First-principles data

LAK run on TiSiO4 (space group F-43m, No. 216) finished: Debye temperature from elastic constants = 517.9 K
DFT-PBEsol run on GaN, -3% uniaxial strain along [0001] finished: Debye temperature from elastic constants = 612.0 K; vs expt.: unstrained GaN (P63mc): Debye temperature = 653 K (single crystal, from elastic constants, average of measured single-crystal elastic constants)
DFT-PBEsol run on InBN2 (space group P-4m2, No. 115) finished: Debye temperature from elastic constants = 648.8 K
DFT-PBEsol run on IrCu (space group P4/mmm) finished: Debye temperature from elastic constants = 322.6 K